Calculations on BaSnTi$_{2}$O$_{6}$ [P4mm] with DFT-PBEsol yield an a-axis length of 3.879 Å and a c-axis length of 8.459 Å.

Calculations on Fe$_{2}$GaAl [Pm-3m] with DFT (r2SCAN) yield an a-axis length of 5.868 Å.

With DFT (r2SCAN), we obtain for FePt$_{5}$ [P-62m] an a-axis length of 4.793 Å and a c-axis length of 4.518 Å.

Calculations on the Mn$_{Cu}$ defect in Co$_{2}$CuAl$_{3}$ [P4/mmm] (1 of 4 replaced) with DFT (r2SCAN) yield an a-axis length of 2.819 Å, a c-axis length of 8.835 Å, a mean dopant–neighbour distance over the 14 closest atoms of 2.669 Å and a change in cell volume per atom of -0.650 %.

Calculations on the Sn$_{Cr}$ defect (next to 2 Cr and 6 V) in V$_{3}$Cr$_{3}$Mn$_{2}$ [Pmmm] (1 of 12 replaced) with DFT (r2SCAN) yield an a-axis length of 4.064 Å, a length of lattice vector b of 4.088 Å, a c-axis length of 5.764 Å, a mean dopant–neighbour distance over the 8 closest atoms of 2.608 Å and a change in cell volume per atom of 2.520 %.

Experiment gives Pt3In (Pm-3m) a = 3.988 Å (diffraction) and a density of 18.33 g/cm³ (yixunite, given as specific gravity). Calculations on L12 Pt$_{3}$In with DFT (r2SCAN) yield an a-axis length of 4.014 Å, a density of 17.97 g/cc, a mean nearest-neighbour (NN) spacing of 2.838 Å and a shortest interatomic distance d$_{min}$ of 2.838 Å.

With DFT (r2SCAN), we obtain for Tl$_{2}$HgSe$_{2}$ [Pbam] an a-axis length of 6.387 Å, a length of lattice vector b of 11.61 Å, a c-axis length of 4.233 Å, a density of 8.119 g/cc, a mean nearest-neighbour (NN) spacing of 2.737 Å and a shortest interatomic distance d$_{min}$ of 2.461 Å.

With DFT (r2SCAN), we obtain for the Pb$_{Sn}$ defect (8-fold site) in Zr$_{5}$Sn$_{4}$ [P6$_{3}$/mcm] (x_Pb = 12.5%) an a-axis length of 8.829 Å, a c-axis length of 5.992 Å, a mean dopant–neighbour distance over the 8 closest atoms of 2.934 Å and a change in cell volume per atom of 0.675 %.

Calculations on As substituting for S (site 2 of 3) in In6TeS3Se2 [P3m1] (1 in 9) with r2SCAN+D3(BJ) yield an a-axis length of 4.022 Å, a c-axis length of 24.72 Å, a mean dopant–neighbour distance over the 3 closest atoms of 2.603 Å and a change in cell volume per atom of -0.192 %.

Calculations on W5Mo [P4/mmm] with DFT (r2SCAN) yield an a-axis length of 3.168 Å and a c-axis length of 9.482 Å.

With DFT (r2SCAN), we obtain for YRuCo$_{2}$Ga$_{4}$ [R-3m] an a-axis length of 4.050 Å and a c-axis length of 25.87 Å.

Calculations on CrMn$_{5}$Fe$_{2}$ [I4/mmm] with DFT (r2SCAN) (remark: doubtful: the cell may not be fully relaxed) yield an a-axis length of 5.695 Å and a c-axis length of 6.186 Å.

Calculations on the Zn$_{Cd}$ defect (site 4 of 6) in Cd$_{6}$HgSe$_{7}$ [R3m] (1 of 18 replaced) with hybrid DFT (HSE06) yield an a-axis length of 4.334 Å, a c-axis length of 74.26 Å, a mean dopant–neighbour distance over the 4 closest atoms of 2.505 Å and a change in cell volume per atom of -1.047 %.

With DFT (r2SCAN), we obtain for the F$_{C}$ defect (next to 6 Zr) in Zr$_{5}$TiC$_{6}$ [P-1] (1 of 18 replaced) an a-axis length of 3.300 Å, a length of lattice vector b of 6.597 Å, a c-axis length of 7.374 Å, a mean dopant–neighbour distance over the 6 closest atoms of 2.464 Å and a change in cell volume per atom of 0.506 %.

In the lab, HfTe2 (P-3m1) shows a = 3.951, c = 6.658 Å. Calculations on 1T-HfTe$_{2}$ with r2SCAN+D3(BJ) yield an a-axis length of 3.968 Å, a c-axis length of 6.755 Å, a density of 7.817 g/cc, a mean nearest-neighbour (NN) spacing of 2.878 Å and a mean layer spacing of 6.755 Å.

With DFT (r2SCAN), we obtain for Sb substituting for Te (site 2 of 3) in Zn2STe [Cm] (1 in 9) an a-axis length of 7.017 Å, a length of lattice vector b of 4.052 Å, a c-axis length of 20.28 Å, a mean dopant–neighbour distance over the 4 closest atoms of 2.551 Å and a change in cell volume per atom of -0.318 %.